First-principles data

Task: estimate the GW (G0W0@PBE) result for zinc-blende SiSn.
Answer: theoretical band gap 0.85 eV

Task: estimate the LDA result for Hg1 Y1 (Pm3̄m).
Answer: V/N 23.9 Å^3/atom
Measurements on it find a volume of 24.96 Å³/atom (diffraction).

Q: What does r2SCAN+rVV10 give for Pb1 Se4 Sn1 Zn1 (I4̄)?
A: The hole conductivity effective mass (directional harmonic mean) is 1.212 m₀.

Q: What does rev-vdW-DF2 give for Bi2 Sb2 Sn1 Te7 (P3m1) (under biaxial strain of +1.6% in the (0001) plane)?
A: The strain-induced change in total energy is 3.261 meV per atom and the mean in-plane stress σ_∥ (positive = tensile) is 0.965 GPa.

Task: estimate the PBE result for Ag6 Br2 S1 Te1 (C2).
Answer: crystal density 6.308 g/cc, avg. NN distance r_NN 2.636 Å, a 7.065 Å, b lattice parameter 7.171 Å, lattice parameter c 10.05 Å and β (conventional cell) 90.81 °

Task: estimate the HSE06@PBE result for a nanosheet of In2 S1 Se1 (ε_biax = -1.2% in plane) (remark: doubtful).
Answer: electron affinity χ 4.09 eV

Q: What does HSE06 give for Lu1 O3 Sc1 (P3m1)?
A: The theoretical smallest direct gap is 5.613 eV.

Task: estimate the r2SCAN result for Br6 Cs1 Ge2 K1 (Pm).
Answer: m_e* 0.59 m₀

Task: estimate the HSE06@PBE result for a nanosheet of S2 Sn1 (ε_biax = +1.5% in plane).
Answer: theoretical band gap 2.46 eV

Q: What does PET-OMat-S (machine-learned potential) give for NbCu (P-6m2) (remark: without LO-TO splitting)?
A: The ω_max(Γ) is 223 cm^-1.

Task: estimate the r2SCAN result for Ge3 N8 Si3 (C2).
Answer: m_e* 0.37 m₀

Q: What does r2SCAN give for WC-type NbN (under biaxial strain of -2.4% in the (0001) plane)?
A: The V/N is 10.4 Å^3/atom.
Experiment gives unstrained NbN (P-6m2) a volume of 10.44 Å³/atom (diffraction).